DFT-PBEsol predicts that rhombohedral In3Al2P5 (space group #160) ([0001] axis strained uniaxially by +1.6%) has a calculated minimum direct band gap of 1.044 eV. As measured, In3Al2P5 (alloy, P63mc) has a band gap of 2.23 eV (nanostructure, 300 K, photoluminescence).
DFT-PBEsol gives monoclinic TiGeO4 (space group #14) (at the lattice parameters of SnGeO4) a calculated minimum direct band gap of 1.188 eV.
DFT (LDA) predicts that Zn5S4Se (space group I-4m2) has a calculated minimum direct band gap of 2.045 eV.
rev-vdW-DF2 predicts that monoclinic HfSSe (space group #12) has a calculated minimum direct band gap of 0.559 eV.
DFT-PBE predicts that rhombohedral LiAgTa2O6 (space group #146) (-3% biaxial strain parallel to (0001)) has a calculated minimum direct band gap of 2.281 eV.
HSE06@PBE gives trigonal LaAlY2O6 (space group #156) a calculated minimum direct band gap of 4.573 eV.
HSE03 gives orthorhombic Ge2SnSe2Te (space group #44) (+4.5% [001]/[100] shear strain) (remark: doubtful: the step to a band edge, which was taken from another method's bands, may not hold here) a calculated minimum direct band gap of 0.325 eV.
HSE06@PBE gives Al3P2As (space group P3m1) (+2.25% shear strain between [11-20] and [1-100]) a calculated minimum direct band gap of 3.125 eV.
DFT-PBEsol predicts that a sheet of WRe2S3Se3 (+1% biaxial strain in its plane) has a calculated minimum direct band gap of 0.505 eV.
DFT-r2SCAN predicts that cubic SrTiO3 (space group Pm-3m) (started as Pmmm) has a calculated minimum direct band gap of 2.714 eV. In the lab, SrTiO3 (Pm-3m) shows a smallest direct gap of 3.75 eV (cubic perovskite, Γ-Γ).
HSE06@PBE gives LiBO2 (space group P21/c) (at 4 GPa) a calculated minimum direct band gap of 8.259 eV. Experiment gives LiBO2 (P21/c) at ambient pressure an optical gap of 7.56 eV (vacuum-UV transmission cutoff).
PBE0 gives W2S3Se (space group Cm) a calculated minimum direct band gap of 2.733 eV.